{"compound": "alpha-BeH₂", "system": "on the r2SCAN structure", "method": "RPA", "cohesive energy [eV per atom]": 2.74}
{"compound": "FeSb2O4", "space_group": "P42/mbc", "method": "HSE06+D3", "remark": "D3 may have made this false", "lattice constant a [Å]": 8.554, "lattice constant c [Å]": 5.856, "measured": "a = 8.596, c = 5.91 Å (300 K, X-ray powder diffraction)"}
{"compound": "pyrite-type PtSb2", "space_group": "Pa-3", "method": "revPBE", "elastic constant C33 [GPa]": 200, "elastic constant C44 [GPa]": 42.3, "elastic constant C66 [GPa]": 42.3, "measured": "C44 = 59 GPa (pyrite, single crystal, 298 K, ultrasonic pulse-echo)"}
{"compound": "Na₂SiO₃", "space_group": "Cmc2₁, No. 36", "method": "SCAN", "lattice constant a [Å]": 10.466, "lattice constant b [Å]": 6.032, "lattice constant c [Å]": 4.767, "measured": "a = 10.43, b = 6.02, c = 4.81 Å (diffraction, on the paper's own axes)"}